DFT results

formula; symmetry; functional; result; lab value
skutterudite CoAs3; Im-3; rev-vdW-DF2; a-axis lattice constant 8.232 Å; a = 8.208 Å (D0_2)
C15 TaCo2; Fd-3m; BLYP; a-axis lattice constant 6.806 Å; a = 6.71 Å (diffraction)
RhGa3; P42/mnm; r2SCAN-L; "a-axis lattice constant 6.540 Å; c-axis lattice parameter 6.733 Å"; a = 6.481, c = 6.527 Å (powder XRD)
hexagonal lanthanum oxide; -; r²SCAN; "a-axis lattice constant 3.935 Å; c-axis lattice parameter 6.126 Å"; a = 3.938, c = 6.142 Å (hexagonal)
SrMgSnSe4; Fdd2; r2SCAN0; "a-axis lattice constant 21.904 Å; b-axis lattice constant 22.058 Å; c-axis lattice parameter 13.444 Å"; a = 21.76, b = 21.858, c = 13.406 Å (293 K, diffraction, on the paper's own axes)
CsSc(SeO3)2; Pnma; vdW-DF2; "a-axis lattice constant 17.961 Å; b-axis lattice constant 5.768 Å; c-axis lattice parameter 7.101 Å"; a = 17.48, b = 5.604, c = 6.992 Å (298 K, diffraction, on the paper's own axes)
L12 uranium trialuminide; -; GGA-PBEsol; a-axis lattice constant 4.217 Å; a = 4.287 Å (cubic)
cesium bismuth telluride; C2/m; rev-vdW-DF2; "a-axis lattice constant 52.130 Å; b-axis lattice constant 4.422 Å; c-axis lattice parameter 14.490 Å; angle between the a and c axes 101.43 degrees"; a = 51.92, b = 4.402, c = 14.512 Å (single crystal, 293 K, single-crystal X-ray diffraction, on the paper's own axes)